Compound, Space group, measured, Functional, V/N [A^3/atom]
YNbO4, I41/amd, YNbO4 (C2/c): volume 12.36 Å³/atom (diffraction), PBEsol, 14.4